Simulation summary

| Compound | Symmetry | System | Method | Remark | Result | experiment |
|---|---|---|---|---|---|---|
| hexagonal C2GeHf4P | P-6m2, no. 187 | B-on-C substitution, substituted fraction x = 1/8 | r2SCAN+SOC | doubtful: it includes the strain energy of another functional's geometry | substitutional energy 0.86 eV | - |
| monoclinic GaSe | Cm, no. 8 | - | DFT (LDA) | - | cell volume per atom 23.4 Å³/atom | GaSe (P63/mmc): volume 24.13 Å³/atom (diffraction) |